DFT results

TPSS gives HfZrTiN3 (space group C2/m) (+1% biaxial strain in the (001) plane, other dimensions held) a density of states within about 0.4 eV of the Fermi level of 0.327 states/eV per atom.
rev-vdW-DF2 predicts that Ba2AuGaBr8 (space group P4mm) (remark: doubtful) has a density of states within about 0.4 eV of the Fermi level of 0.163 states/eV per atom.
DFT-r2SCAN gives CrGa₄ (space group Im3̄m, No. 229) a density of states within about 0.4 eV of the Fermi level of 0.125 states/eV per atom.
PW91 gives brunogeierite (GeFe₂O₄) a density of states within about 0.4 eV of the Fermi level of 0.462 states/eV per atom, a spin polarisation near the Fermi level of -99.11 % and a largest spin moment on one atom of 3.604 μB. When GeFe2O4 (Fd-3m) is measured, the ordered moment is 3 μB (for Fe, give or take 0.1, in a non-coplanar order with six propagation vectors, by neutron diffraction, on a single crystal).
PBE+D3(BJ) predicts that NbMo2WS8 (space group P-6m2) (remark: doubtful) has a density of states within about 0.4 eV of the Fermi level of 0.188 states/eV per atom.
DFT-r2SCAN gives ScBa₂Cu₃O₇ (space group Pmmm, No. 47) (at p = 8 GPa) a density of states within about 0.4 eV of the Fermi level of 0.204 states/eV per atom.
DFT-PBEsol predicts that ferberite (FeWO4) (space group P2/c) (-2% uniaxial strain along [001]) has a density of states within about 0.4 eV of the Fermi level of 0.454 states/eV per atom, a spin polarisation near the Fermi level of -99.50 %, a largest spin moment on one atom of 3.535 μB, an energy relative to the unstrained cell of 3.025 meV/atom and a uniaxial stress, positive in tension of -4.359 GPa. Experiment gives unstrained FeWO4 (P2/c) an ordered moment of 4.75 μB (for Fe, 30 K, neutron powder diffraction).
DFT-PBEsol predicts that YCo₄B (space group P6/mmm, No. 191) has a density of states within about 0.4 eV of the Fermi level of 1.143 states/eV per atom, a spin polarisation near the Fermi level of -52.76 % and a largest spin moment on one atom of 1.593 μB. In the lab, it shows an ordered moment of 1.6 μB (powder, for Co, neutron diffraction).
vdW-DF-cx gives Th₂InH₄ (space group I4/mcm, No. 140) a density of states within about 0.4 eV of the Fermi level of 0.289 states/eV per atom.
DFT-r2SCAN gives ordered Ge₀.₅Si₄.₅C (space group P3m1, No. 156) a density of states within about 0.4 eV of the Fermi level of 0.072 states/eV per atom.
DFT-r2SCAN gives Ti₈CN₃ (space group P2/m, No. 10) (uniaxially strained by +4.5% along [010]) a density of states within about 0.4 eV of the Fermi level of 0.539 states/eV per atom, an energy relative to the unstrained cell of 27.97 meV/atom and a uniaxial stress, positive in tension of 15.47 GPa.
PW91 gives LaMn₄Zn₈ (space group I4/mmm, No. 139) (same cell size and shape as LaMn₄Al₈) a density of states within about 0.4 eV of the Fermi level of 0.866 states/eV per atom, a spin polarisation near the Fermi level of -38.08 % and a largest spin moment on one atom of 2.748 μB.
DFT-PBEsol gives Li₂CoNiO₄ (space group C2/m, No. 12) a density of states within about 0.4 eV of the Fermi level of 0.330 states/eV per atom, a spin polarisation near the Fermi level of 71.52 % and an energy relative to the Imma (form 1) structure of 1.950 meV/atom.
r2SCAN+rVV10 gives FeCl2 (space group C2/m) (on the lattice of MnCl2) (remark: doubtful) a density of states within about 0.4 eV of the Fermi level of 0.811 states/eV per atom.
TPSS predicts that SrSiSb (space group R3) has a density of states within about 0.4 eV of the Fermi level of 0.434 states/eV per atom.
GFN1-xTB (tight binding) gives ordered Ge₀.₅Si₅.₅C (space group R3m, No. 160) a density of states within about 0.4 eV of the Fermi level of 0.121 states/eV per atom.
LDA+U gives SrLaCuO₄ (space group Cmmm, No. 65) ((001) in-plane biaxial strain of -2.4%) a density of states within about 0.4 eV of the Fermi level of 0.256 states/eV per atom.
DFT-PBEsol predicts that Pt3Ni4 (space group C2/m) (spins ferromagnetic) has a density of states within about 0.4 eV of the Fermi level of 1.483 states/eV per atom, a spin polarisation near the Fermi level of -56.02 % and a largest spin moment on one atom of 0.812 μB.
DFT-r2SCAN predicts that Fe₂PSe₅ (space group Imma, No. 74) (remark: doubtful: the cell isn't fully relaxed) has a density of states within about 0.4 eV of the Fermi level of 0.628 states/eV per atom and a largest spin moment on one atom of 3.493 μB.
DFT-PBEsol gives Na₈InHg₃Pb₄ (space group P6̄m2, No. 187) a density of states within about 0.4 eV of the Fermi level of 0.294 states/eV per atom.
SCAN predicts that Pd₂Cd (space group P6₃/mmc, No. 194) has a density of states within about 0.4 eV of the Fermi level of 0.585 states/eV per atom.
DFT-PBEsol predicts that W₂MoSe₉ (space group Cmmm, No. 65) has a density of states within about 0.4 eV of the Fermi level of 0.779 states/eV per atom.
DFT-PBEsol predicts that HFeSe₂ (space group P1̄, No. 2) has a density of states within about 0.4 eV of the Fermi level of 0.712 states/eV per atom and a largest spin moment on one atom of 0.591 μB.
DFT-PBEsol gives V₄GaO₈ (space group F4̄3m, No. 216) a density of states within about 0.4 eV of the Fermi level of 0.579 states/eV per atom.
WC predicts that Fe3Co3S8 (space group R-3m) (+3% biaxial strain in the (0001) plane) has a density of states within about 0.4 eV of the Fermi level of 0.934 states/eV per atom, a spin polarisation near the Fermi level of -29.46 % and a largest spin moment on one atom of 1.442 μB.
DFT-PBE predicts that CsW₃O₉ (space group P6/mmm, No. 191) (uniaxially strained by -0.5% along [0001]) has a density of states within about 0.4 eV of the Fermi level of 0.122 states/eV per atom.
PW91 predicts that HfZr₂TiN₄ (space group C2, No. 5) has a density of states within about 0.4 eV of the Fermi level of 0.321 states/eV per atom.
DFT-r2SCAN gives MoTiCN (space group Pm, No. 6) (same cell size and shape as CrTiCN) a density of states within about 0.4 eV of the Fermi level of 0.279 states/eV per atom.
GFN1-xTB (tight binding) predicts that Mo₃ReS₈ (space group P6̄m2, No. 187) (remark: doubtful: it relaxed to a cell whose proportions differ from the given one's by over 8%) has a density of states within about 0.4 eV of the Fermi level of 0.203 states/eV per atom, a shear modulus (Hill average) of 18.79 GPa, a Young's modulus (Hill average) of 50.46 GPa, an elastic constant C11 of 134.7 GPa, an elastic constant C12 of 61.20 GPa and an elastic constant C13 of 11.89 GPa.
DFT (LDA) gives Nb2WMoS8 (space group Pmm2) (+3% biaxial strain in the (010) plane, other dimensions held) a density of states within about 0.4 eV of the Fermi level of 0.411 states/eV per atom.
r2SCAN+rVV10 gives RuCo₂NiSi₈ (space group Cm, No. 8) (under +0.75% shear between [010] and [001]) a density of states within about 0.4 eV of the Fermi level of 0.329 states/eV per atom.
DFT (LDA) predicts that Ta2NbC3 (space group C2/m) has a density of states within about 0.4 eV of the Fermi level of 0.320 states/eV per atom.